Computed values

rev-vdW-DF2 run on hexagonal RuIr (space group P-6m2), -1% isotropic strain within the (0001) plane finished: density of states within about 0.2 eV of the Fermi level = 0.907 states/eV per atom, mean Fermi velocity = 5.507 10⁵ m/s, energy relative to the unstrained cell = 6.789 meV/atom, mean in-plane stress, positive in tension = -7.752 GPa
HSE06@PBE run on monoclinic SiGe5N8 (space group Pm), +0.75% isotropic strain within the (001) plane finished: theoretical band gap = 3.9 eV
PBEsol run on cassiterite (SnO2), -1% isotropic strain within the (001) plane (remark: without LO-TO splitting) finished: highest zone-center phonon frequency = 754 cm-1; vs experiment: unstrained SnO2 (rutile, P42/mnm): highest zone-centre phonon = 779.2 cm⁻¹ (powder, Raman)
HSE06 run on InGaPSb (space group I-4m2) (remark: doubtful: it includes the strain energy of another functional's geometry) finished: energy relative to the Pmm2 order = 6.776 meV/atom
PET-MAD-S 1.6 (machine-learned potential) run on tetragonal Pb3STe2 (space group I4/mmm), +2.4% [001] uniaxial strain, lateral dimensions fixed finished: energy relative to the unstrained cell = 5.309 meV/atom, uniaxial stress, positive in tension = 2.060 GPa
PBE run on tetragonal CaSrMn2O6 (space group P4/mmm) (remark: not the ground state) finished: net magnetic moment = 0.6 μB/atom
PET-OMAD-S (machine-learned potential) run on orthorhombic TiTaAl6 (space group Cmmm) finished: formation energy = -0.4 eV/atom
PET-OMat-S (machine-learned potential) run on monoclinic HfTi2NiSi4 (space group Pm) finished: formation energy = -0.6 eV/atom
revPBE run on trigonal SnGeSi (space group P3m1) (remark: doubtful) finished: density of states within about 0.2 eV of the Fermi level = 0.049 states/eV per atom
PBE+D3(BJ)-ATM run on rhombohedral LiScS2 (space group R-3m) finished: lowest optical phonon at the zone centre (negative if imaginary) = 199.3 cm⁻¹
PBE run on trigonal GaAlP2 (space group P3m1), cell parameters taken from GaAlAs2 finished: bulk modulus = 43 GPa
HSE06 run on orthorhombic Ba2TiPbO6 (space group Amm2) finished: theoretical smallest direct gap = 2.534 eV
vdW-DF run on tetragonal Ge3Si (space group P-4m2) finished: bulk modulus = 56 GPa
r2SCAN+D3(BJ) run on trigonal Ga6PAs5 (space group P3m1), +2.4% isotropic strain within the (10-10) plane finished: theoretical smallest direct gap = 0.680 eV
PBEsol run on BiScO3 (space group P3m1) finished: volume = 13 Å³/atom; vs experiment: BiScO3 (C2): volume = 13.73 Å³/atom (diffraction)
MACE-MPA-0 (machine-learned potential) run on tetragonal Hg2SeTe (space group P-4m2), [001] axis strained uniaxially by -4.5% finished: lowest optical phonon at the zone centre (negative if imaginary) = 19.98 cm⁻¹
LDA run on trigonal Cd2AsCl (space group P3m1) (remark: doubtful) finished: elastic constant C44 = 6.55 GPa, Poisson's ratio (Hill average) = 0.379, longitudinal speed of sound in a polycrystal = 3.165 km/s, transverse speed of sound in a polycrystal = 1.396 km/s, elastic Debye temperature = 154.8 K
PET-OMat-S (machine-learned potential) run on cubic FeCuIr4Se8 (space group F-43m), [001] axis strained uniaxially by -0.5% (remark: not the ground state) finished: energy relative to the unstrained cell = 0.127 meV/atom, uniaxial stress, positive in tension = -0.380 GPa
SevenNet-0 (machine-learned potential) run on rhombohedral BaPbF2I2 (space group R-3m) finished: elastic constant C44 = 3.98 GPa
PBEsol run on trigonal AuInSe2 (space group P3m1) finished: formation energy = -0.2 eV/atom
PET-OMat-S (machine-learned potential) run on hexagonal NiSe (space group P63/mmc) (remark: without LO-TO splitting) finished: highest zone-center phonon frequency = 221 cm-1
PBE run on cubic AlIn3 (space group Pm-3m) finished: volume = 25 Å³/atom
TPSS run on monoclinic InAlB2Sb4 (space group Cm), -3% isotropic strain within the (001) plane finished: density of states within about 0.2 eV of the Fermi level = 0.148 states/eV per atom
SevenNet-l3i5 (machine-learned potential) run on tetragonal YSc2GaN4 (space group I4/mmm) finished: shear modulus (Hill average) = 110.4 GPa, Young's modulus (Hill average) = 277.2 GPa, elastic constant C11 = 316.7 GPa, elastic constant C12 = 92.81 GPa, elastic constant C13 = 128.4 GPa, elastic constant C33 = 383.3 GPa